Cs4CrTe4 (space group I-42m) was studied in PBEsol, where its C13 equals 6.44 GPa, its C33 equals 31.89 GPa, its C44 equals 2.06 GPa, its Poisson's ratio (Voigt–Reuss–Hill average) equals 0.342, its polycrystalline longitudinal sound velocity equals 2.070 km s⁻¹ and its transverse acoustic velocity vT in polycrystalline form equals 1.015 km s⁻¹. Within LAK, Bi at the Pb position in PbZnSe2 (space group P63mc) (on 1 of 8 sublattice sites) (remark: doubtful: it includes the strain energy of another functional's geometry) is found to have a substitution energy of 1.58 eV. FeTlO3 (space group R-3) was studied in HSE06 (remark: not the ground state), where its mean density of states in a window of roughly ±0.4 eV centred on EF equals 0.245 states/eV per atom, its spin polarisation near the Fermi level equals 30.54 % and its largest local spin magnetic moment μ_spin equals 2.863 Bohr magnetons. Within r2SCAN, a (100) surface slab of SrCuO2 (approx. thickness 9 Å, Zn instead of the outermost Cu) (remark: doubtful) is found to have a spin polarisation near the Fermi level of -38.65 %. Within LDA, Mn at the Ge position in hexagonal GST147 (space group P-3m1) (on 1 of 4 sublattice sites) is found to have a cell spin magnetic moment of 5 Bohr magnetons and a largest local spin magnetic moment μ_spin of 4.332 Bohr magnetons. Within r2SCAN, Ta at the Hf position (14-fold site) in Hf6BGe2 (space group P31m) (on 1 of 18 sublattice sites) is found to have a mean density of states in a window of roughly ±0.4 eV centred on EF of 0.465 states/eV per atom. Within HSE06, Hf at the Ta position (site 3 of 3) in Ta5Mo (space group C2/m) (on 1 of 20 sublattice sites) is found to have a substitution energy of 0.49 eV. The (110) surface of W3RuIr2 (space group P4/mmm) (7.8 Å film) was studied in PBEsol, where its mean density of states in a window of roughly ±0.2 eV centred on EF equals 1.044 states/eV per atom. Within PBEsol, the Nb4V2Mo3 (10-10) surface (space group P-3m1) (film thickness 7.8 Å) is found to have an E_surf of 2.96 J/m2. La at the Y position (8-fold site) in Y3TaO7 (space group Cmcm) (on 1 of 12 sublattice sites) was studied in r2SCAN, where its substitution energy equals -0.10 eV. Within PET-OMat-S (machine-learned potential), the (100) surface of SrNi2Sb2 (space group P4/nmm) (4.5 Å film) is found to have an E_surf of 0.59 J/m2. Ga at the Bi position in eulytite (bismuth orthosilicate) (on 1 of 8 sublattice sites) was studied in DD-PBE0, where its computed largest spacing between adjacent energy levels near the Fermi level equals 4.877 eV and its computed electronic gap between occupied and empty levels equals 4.877 eV. In the lab, undoped Bi4Si3O12 (I-43d) shows an optical gap of 4.35 eV (single crystal, transmission cut-off wavelength). Within mBJ, barium monoaluminate (space group P21/m) is found to have a median ħω of optical transitions of 13.19 eV. Within PBEsol, a neutral H interstitial in CsPd2F5 (space group C2/c) (32-atom cell, from the pure elements) is found to have an E_f of -0.75 eV. Within HSE06, the InAlS2 (100) surface (space group C2) (film thickness 5.0 Å) is found to have a VBM depth below vacuum of 6.06 eV. Within vdW-DF-cx, Mg2InPN4 (space group Pmn21) is found to have a ΔEf of -0.95 eV per atom. MgCdZn2O4 (space group R3m) was studied in vdW-DF-C09, where its computed largest spacing between adjacent energy levels near the Fermi level equals 0.486 eV and its computed electronic gap between occupied and empty levels equals 0.486 eV. Within PBEsol, Hf at the Ti position in TiPtGa (space group P63/mmc) (on 1 of 12 sublattice sites) is found to have a mean density of states in a window of roughly ±0.4 eV centred on EF of 0.635 states/eV per atom. Within PBEsol, AuCuZn2 (space group Pmmn) is found to have a mean density of states in a window of roughly ±0.2 eV centred on EF of 0.280 states/eV per atom. Within HSE06, Co at the Rh position (10-fold site) in YRh4Ga6 (space group P-6m2) (on 1 of 12 sublattice sites) (remark: doubtful: a missing or small moment may come from starting with too little spin, or none) is found to have a substitution energy of 1.96 eV. tetragonal diruthenium trisilicide was studied in PBEsol, where its average volume per atom equals 13.7 Å^3/atom. Experimentally, it has a volume of 13.47 Å³/atom (diffraction). Within PET-OMat-S (machine-learned potential), IrCoGe2 (space group P4/mmm) is found to have an incompressibility of 157 GPa. the VWGeSi3 (110) surface (space group P4mm) (film thickness 9.0 Å) was studied in r2SCAN, where its mean NN distance equals 2.507 Å, its z_max − z_min of the slab's atomic positions equals 7.261 Å and its minimum interatomic distance equals 2.388 Å. Within BEEF-vdW, the AuCu4 (010) surface (space group Immm) (film thickness 7.1 Å) is found to have a vacuum work function of 4.66 eV.